Simulation summary

With r2SCAN+rVV10, we obtain for Rb2LiLuCl6 in I4/m a formation energy of -2.46 eV/atom.

Calculations on BaTh3Au2Ge4 in R-3m with r2SCAN yield a formation energy of -0.85 eV/atom.

Calculations on Al4Cs6O9 in #166 with PBE yield a formation energy of -2.25 eV/atom.

Calculations on lithium hexafluoroarsenate in #84 with r2SCAN+rVV10 yield a formation energy of -2.59 eV/atom.

With r2SCAN, we obtain for NdNiAl2 in Cmcm a formation energy of -0.62 eV/atom.

With r2SCAN, we obtain for Rh2LaCaGe2 in #51 a formation energy of -0.87 eV/atom.

With r2SCAN, we obtain for SrCa2N2 in P-3m1 a formation energy of -0.82 eV/atom.

Calculations on PtHg in R-3m with r2SCAN+rVV10 yield a formation energy of 0.14 eV/atom. Measurements on PtHg (P4/mmm) find a formation enthalpy of -18.4 kJ/mol, or -0.09535 eV/atom (quoted).

With r2SCAN, we obtain for CaCrO4 in I41/amd a formation energy of -2.53 eV/atom. As measured, CaCrO4 (I41/amd) has a formation enthalpy of -1402 kJ/mol (powder, 298 K, solid/gas equilibrium).

Calculations on Ni4YCsAs4 in #129 with r2SCAN yield a formation energy of -0.63 eV/atom.

With r2SCAN+rVV10, we obtain for Tl2SiP2 in #72 a formation energy of -0.02 eV/atom.

With r2SCAN, we obtain for PtPd3Y2Ba2 in #25 a formation energy of -0.81 eV/atom.

With PBE, we obtain for ThYN2 in #166 a formation energy of -1.60 eV/atom.

Calculations on VSmB4 in #55 with r2SCAN yield a formation energy of -0.70 eV/atom.

Calculations on BeScAlO4 in Pnma with r2SCAN yield a formation energy of -3.42 eV/atom.

Calculations on iron disilicide in #123 with r2SCAN yield a formation energy of -0.21 eV/atom. Experiment gives it a formation enthalpy of -77.8 kJ/mol, or -0.269 eV/atom (tetragonal).

Calculations on HfCu2Si2 in P4/nmm with r2SCAN yield a formation energy of -0.31 eV/atom.

Calculations on Zn2TlKF6 in #225 with r2SCAN yield a formation energy of -2.59 eV/atom.

With r2SCAN+rVV10, we obtain for copper(I) perrhenate in #82 a formation energy of -1.38 eV/atom.

Calculations on VBO4 in I-4 with r2SCAN+rVV10 yield a formation energy of -2.50 eV/atom.

With r2SCAN+rVV10, we obtain for MgNa3SbS in #129 a formation energy of -0.94 eV/atom.

With r2SCAN, we obtain for ThTa9 in P4/nmm a formation energy of 0.05 eV/atom.

With r2SCAN, we obtain for Ir3VHf2 in #166 a formation energy of -0.87 eV/atom.

With r2SCAN, we obtain for Ca3Pd in Pnma a formation energy of -0.42 eV/atom.